DFT results

formula	symmetry	case	measured	theory	remark	result
MgZrSi	P-6m2	-	-	PET-OMAD-S (machine-learned potential)	doubtful: it relaxed to a cell whose proportions differ from the given one's by over 8%	elastic stiffness c44 70.78 GPa; Poisson's ratio (Voigt–Reuss–Hill average) 0.262; aggregate compressional wave velocity V$_{P}$ 6.228 km/s; transverse acoustic velocity v$_{T}$ in polycrystalline form 3.539 km/s; θ$_{D}$^el 448.1 K
AlInSc$_{2}$N$_{4}$	R-3m	under biaxial strain of +1.5% in the (0001) plane	-	r2SCAN meta-GGA	-	a-axis length 3.202 Å; c-axis lattice parameter 30.36 Å; D$_{calc}$ 5.317 g cm⁻³; average nearest-neighbor distance 2.218 Å; minimum first-shell distance around N 2.161 Å; maximum first-shell N–neighbour separation r$_{max}$ 2.306 Å
Al$_{2}$Ga$_{3}$N$_{3}$Sb$_{2}$	R3m	-	-	r2SCAN+rVV10+SOC	doubtful	density of electronic states g(E) within roughly 0.2 eV on either side of the Fermi level 0.191 states/eV per atom
Ga$_{2}$InB$_{2}$N$_{5}$	R3m	under an applied pressure of 1.5 GPa	-	mBEEF	-	calculated E$_{g}$ 1.33 eV
FeLaSb$_{2}$	P4/nmm	-	-	r2SCAN+rVV10	not the ground state; doubtful	atomic volume 24.0 Å^3/atom
CdI2-type tin diselenide	-	under an applied pressure of 4 GPa	-	r2SCAN+D3(BJ)	-	relative volume change -9.475 %
SrZrSi2O7	C2	-	SrZrSi2O7 (P21/c): volume = 13.28 Å³/atom (295 K, diffraction)	r2SCAN meta-GGA	-	atomic volume 12.9 Å^3/atom
RuV$_{2}$NbN$_{4}$	P3m1	-	-	PET-MAD-S 1.6 (machine-learned potential)	-	ΔH$_{f}$ -0.85 eV atom⁻¹
VS	P-6m2	on the lattice of NbS	-	r2SCAN-L	-	density of electronic states g(E) within roughly 0.2 eV on either side of the Fermi level 1.082 states/eV per atom; average electron speed at the Fermi level 2.610 10⁵ m/s
In$_{3}$Sc$_{6}$CdMg$_{2}$	C2/m	-	-	r2SCAN meta-GGA	-	atomic volume 22.3 Å^3/atom
Ti4TaCo3	P4/mmm	+1.6% uniaxial strain along [110]	-	WC	-	atomic volume 13.8 Å^3/atom
ZnCdMg$_{2}$Se$_{4}$	Cm	-	-	r2SCAN meta-GGA	-	ΔH$_{f}$ -1.12 eV atom⁻¹